* CeAg₃Bi₂ (space group P3̄m1, trigonal): rMS-RPBEl density of states within about 0.2 eV of the Fermi energy 1.206 states/eV per atom, spin polarization around the Fermi energy 94.96 %, maximum local spin moment 0.947 μB
* La₄Y₂Ge₃Se₃ (space group P1̄, triclinic): PET-OMAD-S (machine-learned potential) bulk modulus B0 59 GPa
* KNiRhCl₆ (space group P3̄1c, trigonal): r²SCAN maximum local spin moment 1.603 μB
* Y2Zr2Rh3 (space group R-3m), -0.5% biaxial strain in the (0001) plane: GGA-PBEsol cell volume per atom 21 Å³ per atom
* Mg₈SnSi₃O₁₆ (space group Pm, monoclinic): LDA (remark: doubtful: it includes the strain energy of another functional's geometry) formation energy -2.9 eV/atom
* Cu₄ScInAl₂S₄Se₄ (space group C2, monoclinic), (100) plane strained biaxially by -2%: GGA-PBEsol electron band mass 0.17 m_0
* gupeiite (triiron silicide): PET-OMat-S (machine-learned potential) GH 96.93 GPa, aggregate Young's modulus Y (VRH) 248.7 GPa, single-crystal elastic constant C11 264.4 GPa, single-crystal elastic constant C12 154.5 GPa, single-crystal elastic constant C44 141.7 GPa, ν (Hill average) 0.283; vs lab value: shear modulus 88 GPa (experimental value quoted from Rausch and Kayser), Young's modulus 203.07 GPa, C11 232 GPa (single crystal, 293 K, ultrasonic), C12 156 GPa (single crystal, 293 K, ultrasonic), C44 135 GPa (single crystal, 293 K, ultrasonic)
* Fe₄IrAl₅ (space group P4/mmm, tetragonal): MGGAC magnetic moment per atom 0.8 μB per atom
* Sc₂MnCuSi₄ (space group Amm2, orthorhombic), at the lattice parameters of Sc₂MnCuGa₄: GAM magnetic moment per atom 0.2 μB per atom
* LiCaH₃ (space group Pm3̄m, cubic): PET-OMat-S+D3(BJ) (machine-learned potential) longitudinal wave speed cL in a polycrystal 8.459 km s⁻¹, shear sound speed (polycrystalline) 5.725 km s⁻¹, θD from elastic constants 896.5 K
* Tl₂SeCl₄Br₂ (space group I4/mmm, tetragonal), (001) plane strained biaxially by +3%: HSE computed electronic band gap 2.9 eV
* BaSr₂AlO₄F (space group I4/mcm, tetragonal), (110) plane strained biaxially by -1.6%: HSE unit-cell parameter a 6.887 Å, lattice constant c 11.02 Å, ρ 5.372 g/cm3, mean NN distance 2.121 Å, min. F–1NN distance 2.533 Å, first-shell F bond distance (max.) 3.127 Å
* Pd2Pt6In (space group Imm2), +0.75% biaxial strain in the (100) plane: r2SCAN+SOC density of states within about 0.2 eV of the Fermi energy 0.963 states/eV per atom
* Co₂AlSi₂ (space group P3̄m1, trigonal): WC density of states within about 0.2 eV of the Fermi energy 0.293 states/eV per atom
* TiMo₇ (space group Cmmm, orthorhombic), (100) plane strained biaxially by -1%: r²SCAN density of states within about 0.2 eV of the Fermi energy 0.664 states/eV per atom, energy relative to the unstrained structure 5.032 meV per atom, mean in-plane normal stress in the tension-positive convention -4.932 GPa
* LaNi4Si (space group Cmmm): HSE (remark: doubtful: it includes the strain energy of another functional's geometry) formation energy -0.5 eV/atom
* HgF2 (space group P42/mnm): GGA-PBEsol directional harmonic mean hole mass ⟨1/mh*⟩⁻¹ 5.258 m_0
* RbPbI3 (space group R-3c): GGA-PBEsol cell volume per atom 46 Å³ per atom
* LiBaAgHfS₄ (space group P4̄2c, tetragonal): LDA directional harmonic mean hole mass ⟨1/mh*⟩⁻¹ 0.723 m_0
* LiYI₄ (space group P1̄, triclinic): MN12-SX computed electronic band gap 3.4 eV
* MgRuCuZn (space group Pmmm, orthorhombic), (001) plane strained biaxially by +2.4%: r²SCAN first-shell Zn bond distance (max.) 2.849 Å, lattice strain Δd/d0 of the (001) planes -2.085 %
* Ni7AlGe2 (space group I4/mmm): PET-OMat-S (machine-learned potential) cell volume per atom 13 Å³ per atom
* Nb₄Mo₃Ru (space group Pmmm, orthorhombic), (001) plane strained biaxially by -1%: r²SCAN cell volume per atom 16 Å³ per atom
* Y₂Nb₂SiO₉ (space group C2/m, monoclinic): GGA-PBEsol d_avg (Y site to first-shell neighbours) 2.465 Å
* Ga₆Te₂Se₃S (space group P3m1, trigonal): TASK computed lowest direct bandgap 1.429 eV
* stibnite antimony sulfide, +1.5% strain applied along the [001] axis: rev-vdW-DF2 directional harmonic mean hole mass ⟨1/mh*⟩⁻¹ 0.694 m_0, energy relative to the unstrained structure 0.709 meV per atom, applied uniaxial stress (σ > 0 for tension) 0.634 GPa
* SrNa₂S₂ (space group P3̄m1, trigonal): HSE computed lowest direct bandgap 3.909 eV
* Hf₂TiPd₄Bi₄ (space group Pm, monoclinic): OFR2 density of states within about 0.4 eV of the Fermi energy 0.520 states/eV per atom
* Mg5ZnSSe5 (space group R3): LDA directional harmonic mean hole mass ⟨1/mh*⟩⁻¹ 0.494 m_0, GH 16.06 GPa, aggregate Young's modulus Y (VRH) 43.94 GPa, single-crystal elastic constant C11 79.74 GPa, single-crystal elastic constant C12 48.53 GPa
* xenon (space group Im3̄m, cubic): TASK computed lowest direct bandgap 10.02 eV; vs lab value: Xe (Fm-3m): band gap 9.28 eV (experimental value quoted from Haensel et al.)
* gallium(III) oxide (space group Pbca, orthorhombic): GGA-PBEsol static k value 16; vs lab value: Ga2O3 (C2/m): static permittivity 10.2
* Y₄SbTe₃S (space group Cm, monoclinic): r²SCAN computed electronic band gap 0.0 eV